DFT results

crystal	space group	case	functional	remark	result	experiment
Lu2PdAl6	P-3m1	-	PET-MAD-S 1.6 (machine-learned potential)	-	shear modulus (Hill average) 46.78 GPa; Young's modulus (Hill average) 119.6 GPa; elastic constant C11 160.3 GPa; elastic constant C12 45.35 GPa; elastic constant C13 61.08 GPa; elastic constant C33 154.6 GPa	-
Ga2TeSSe	Cc	-	LC-ωPBE	-	calculated band gap 7.1 eV	-
CsAlSe2	Ama2	-	r²SCAN	without LO-TO splitting	highest zone-center phonon 444 cm⁻¹	-
TiNbP2	R3m	-	r²SCAN	-	phonon-limited resistivity at 300 K 35 μΩ cm	-
V2Pd8NiRu	C2/m	-	PBEsol	-	volume 14 Å³ per atom	-
BaCaZn2Sn2	P-3m1	-	PBEsol	-	density 5.742 g/cm³; mean distance to the nearest neighbour 2.918 Å; lattice constant a 4.664 Å; lattice constant c 8.375 Å; mean distance from the Ca site to its 12 nearest neighbours 3.186 Å	-
Mg3Sc3Cu2	P-62m	-	HSE06	-	density of states within about 0.2 eV of the Fermi level 0.728 states/eV per atom	-
LaFe2Si	R-3m	-	MACE-MPA-0 (machine-learned potential)	-	lowest optical phonon at the zone centre (negative if imaginary) 55.64 cm⁻¹	-
Ag2CdGeCl6	R3	-	r2SCAN+rVV10+SOC	-	hole mass (harmonic mean over directions) 1.532 m_e	-
TiTaAl	P6_3/mmc	-	rev-vdW-DF2	doubtful: it includes the strain energy of another functional's geometry	formation energy -0.3 eV per atom	-
Cd6STe5	C222	-	PBEsol	-	lowest optical phonon at the zone centre (negative if imaginary) 32.63 cm⁻¹	-
Lu2BiAsO8	C2	+1.2% biaxial strain in the (001) plane	r²SCAN	doubtful: the cells may differ in a second way, such as a distortion that only some of them made, so their differences needn't come from the stated change	lowest optical phonon at the zone centre (negative if imaginary) 70.36 cm⁻¹; mean electronic relative permittivity 4.609	-
BeZn2CdTe4	P-42m	-	HSEsol	-	calculated band gap 2.2 eV	-
MgCu2SnTe3Se	Cm	-	PBEsol	-	volume 28 Å³ per atom	-
Zr2TiTe6	R-3	-	LDA+SOC	-	density of states within about 0.2 eV of the Fermi level 0.457 states/eV per atom	-
Sr2BiCl2	I4/mmm	-	r²SCAN	-	density 4.641 g/cm³; mean distance to the nearest neighbour 3.097 Å; lattice constant a 4.548 Å; lattice constant c 15.75 Å; mean distance from the Cl site to its 4 nearest neighbours 2.907 Å	-
NbMoSe3Te	P3m1	-	LDA	doubtful: it includes the strain energy of another functional's geometry	formation energy -0.7 eV per atom	-
La2RuRhGe2	P-4m2	-	PBEsol	-	resistivity times mean free path, ρλ (in the basal plane) 26.21 10⁻¹⁶ Ω m²; resistivity times mean free path, ρλ (along c) 20.36 10⁻¹⁶ Ω m²; Poisson's ratio (Hill average) 0.286; longitudinal speed of sound in a polycrystal 4.031 km/s; transverse speed of sound in a polycrystal 2.206 km/s; elastic Debye temperature 264.5 K	-
GaSb3Se3Te3	Pm	-	rVV10	-	lowest optical phonon at the zone centre (negative if imaginary) -43.89 cm⁻¹	-
full-Heusler TiFe2Ge	Fm-3m	on the lattice of TiFe2Si	LDA	-	lowest optical phonon at the zone centre (negative if imaginary) 289.5 cm⁻¹	-
MAX-phase Mo2GaC	-	-2% [1-100] uniaxial strain	r²SCAN	-	density of states within about 0.2 eV of the Fermi level 0.522 states/eV per atom; energy relative to the unstrained cell 3.540 meV/atom; uniaxial stress, positive in tension -4.473 GPa	-
La4NiIr3	Pm	-	r²SCAN	-	density 8.382 g/cm³; mean distance to the nearest neighbour 2.736 Å; lattice constant a 7.394 Å; lattice constant b 4.262 Å; lattice constant c 7.860 Å; β of the conventional cell 107.7 °	-
MgTiO3	Cmcm	-	r²SCAN	-	formation energy -3.1 eV per atom	MgTiO3 (R-3): formation enthalpy -1573.6 kJ/mol, or -3.2619 eV/atom
Ni2P	I4/mcm	at 8 GPa	r2SCAN+SOC	-	volume 11 Å³ per atom	Ni2P (P-62m) at ambient pressure: volume 11.17 Å³/atom (diffraction)